Simulation summary

With SOGGA, we obtain for IrPd$_3$ in Pm-3m (remark: without LO-TO splitting) a highest optical phonon frequency at Γ of 237 cm⁻¹. Calculations on Co$_5$Ti in F-43m with GGA-PBEsol yield a mean atomic volume of 11.3 Å³ per atom. Calculations on C$_{10}$H$_7$F$_2$N$_3$O in P-1 (at a pressure of 2 GPa) with rVV10 yield a mean atomic volume of 9.0 Å³ per atom. Experimentally, C10H7F2N3O (P-1) at ambient pressure has a volume of 10.66 Å³/atom (294 K, diffraction). Calculations on Co3AgAl4 in P3m1 with DFT-LDA yield a net magnetic moment μ of 0.40 μ_B/atom. Calculations on AlMg$_2$NaS$_3$Se in Cm with mTASK yield a CBM effective mass of 0.48 m_e. With MS-B86bl, we obtain for NiAs-type IrSn an average DOS within approximately ±0.4 eV of the Fermi level of 0.436 states/eV per atom. With rSCAN, we obtain for NbSbZr$_2$ in P4/mmm a mean atomic volume of 21.1 Å³ per atom. Calculations on Al$_2$Co$_2$NiRu$_3$ in P4/mmm with r²SCAN yield an average DOS within approximately ±0.2 eV of the Fermi level of 0.706 states/eV per atom, a spin polarization near the Fermi level of -18.66 % and a maximum atom-resolved spin moment of 2.118 μ_B.